First-principles data

When orthorhombic Sc$_{2}$Si$_{2}$B (Cmcm) is calculated with r2SCAN, the volume is 15 Å³/atom.

We ran r2SCAN+U on hexagonal MnO (P6$_{3}$mc) and found that its largest atomic moment is 4.00 μB and its magnetisation is 0.00 T. In experiments on MnO (phase not stated), the ordered moment is 4.58 μB (for Mn, type-II antiferromagnetic phase).

When orthorhombic SrCo$_{3}$O$_{6}$ (C222$_{1}$) is calculated with r2SCAN+U, the density is 5.03 g/cm³.

We ran r2SCAN on orthorhombic Na$_{2}$AgH$_{3}$ (Cmc2$_{1}$) and found that its density is 3.04 g/cm³ and its cohesive energy is 2.16 eV/atom.

When orthorhombic CuGaS$_{2}$ (Pmc2$_{1}$) is calculated with HSE06, the calculated band gap is 1.9 eV. When CuGaS2 (I-42d) is measured, the band gap is 2.33 eV.

When hexagonal ZrCo$_{3}$BeB (P6/mmm) is calculated with r2SCAN, the shear modulus is 117 GPa and the Young's modulus is 291 GPa.

We ran HSE06 on LiNdGeO4 (Pbcn) (remark: 4f levels left out) and found that its calculated least direct gap is 6.15 eV.

We ran r2SCAN+U on rhombohedral CuFeF$_{6}$ (R-3) and found that its density is 4.07 g/cm³ and its energy above competing phases is -15 meV/atom.

When tetragonal GeNbO$_{4}$ (I4$_{1}$/a) is calculated with r2SCAN+rVV10, the density is 6.37 g/cm³, the energy above competing phases is 101 meV/atom and the cohesive energy is 6.03 eV/atom.

We ran r2SCAN on trigonal Th$_{2}$PaO$_{6}$ (P-3m1) and found that its formation energy is -4.1 eV/atom.

We ran r2SCAN+rVV10 on orthorhombic SeO$_{2}$ (Ama2) (nonmagnetic calculation) and found that its volume is 15 Å³/atom. In experiments on SeO2 (P42/mbc), the volume is 14.75 Å³/atom (286 K, diffraction).

We ran r2SCANh on tetragonal K$_{2}$ZnSiO$_{4}$ (I-4) and found that its volume is 14 Å³/atom.

When trigonal RbAlMo$_{2}$O$_{8}$ (P-3m1) is calculated with DD-r2SCANH with spin-orbit coupling, the excess of the least direct gap over the band gap by DD-r2SCANH is 0.00 eV.

We ran r2SCAN+rVV10 on hexagonal GdHg$_{2}$ (P6/mmm) and found that its shear modulus is 33 GPa and its Young's modulus is 87 GPa.

We ran r2SCAN on Cs2La2Ti3O10 (I4/mmm) and found that its volume is 15 Å³/atom.

When BeCr2O4 (Pnma) is calculated with r2SCAN, the volume is 9 Å³/atom.

When rhombohedral Gd$_{7}$Lu$_{2}$O$_{3}$N$_{7}$ (R3m) is calculated with the learned potential PET-OMATPES, at its own relaxed structure and not DFT's, the volume in a learned potential, at its own relaxed structure is 14.67 Å³ per atom, the formation energy in a learned potential, at its own relaxed structures is -2.357 eV per atom and the energy above rivals in a learned potential, at its own relaxed structures is 33 meV per atom.

We ran r2SCAN on hexagonal KAuSe (P6$_{3}$/mmc) and found that its volume is 27 Å³/atom. Experiment gives KAuSe (Cmcm) a volume of 29.27 Å³/atom (diffraction).

When tetragonal GdYMg$_{2}$Au$_{4}$ (P4/mmm) is calculated with r2SCAN, the volume is 21 Å³/atom.

We ran r2SCAN on rhombohedral Y$_{2}$Fe$_{6}$Co$_{9}$Al$_{2}$ (R-3m) and found that its density is 7.20 g/cm³, its energy above competing phases is 126 meV/atom, its cohesive energy is 4.67 eV/atom and its states at Fermi level is 0.59 per eV per atom.

We ran r2SCAN on TiAl2Ge (I4/mmm) and found that its calculated band gap is 0.0 eV.

We ran r2SCAN on hexagonal Na$_{5}$Pd$_{3}$Pb$_{4}$ (P-62m) and found that its density is 7.07 g/cm³, its cohesive energy is 2.70 eV/atom and its states at Fermi level is 0.393 per eV per atom.

We ran r2SCAN on orthorhombic Y$_{6}$FeSb$_{2}$ (Pmm2) and found that its density is 5.57 g/cm³, its energy above competing phases is 16 meV/atom and its cohesive energy is 4.47 eV/atom.

We ran r2SCAN on rhombohedral GdCl$_{3}$ (R-3c) and found that its largest atomic moment is 6.95 μB, its magnetisation is 0.00 T and its lead of parallel spins over the best other order is 0.0 meV per magnetic atom. In the lab, GdCl3 (P63/m) shows a saturation magnetisation of 0.845 T (extrapolated to 0 K).

We ran r2SCAN+rVV10 on KReN2 (P63/mmc) and found that its volume is 12 Å³/atom.

When trigonal SrAl$_{2}$H$_{2}$ (P-3m1) is calculated with derived from r2SCAN and from the RPA on formation and cohesion (on PBE's orbitals), the correction by the RPA to the formation energy is 0.02 eV per atom.

When trigonal InSb (P-3m1) is calculated with r2SCAN+rVV10, the magnetic moment is 0.0 μB/atom.

When hexagonal LaMgPt (P-62m) is calculated with r2SCAN, the volume is 24 Å³/atom.

We ran r2SCAN+rVV10 on orthorhombic MnO(OH) (Pmn2$_{1}$) and found that its lead of parallel spins over the best other order is -66 meV per magnetic atom.

When monoclinic KMn$_{2}$O$_{4}$ (Pm) is calculated with r2SCAN+U (remark: the magnetic order is undecided), the largest atomic moment is 3.37 μB, the magnetisation is 0.86 T and the lead of parallel spins over the best other order is 0.0 meV per magnetic atom.

We ran r2SCANh on orthorhombic Pb$_{2}$ZnWO$_{6}$ (Imm2) and found that its calculated least direct gap is 3.99 eV and its density is 9.10 g/cm³.

We ran r2SCAN on K2C3O7 (C2) and found that its formation energy is -1.6 eV/atom.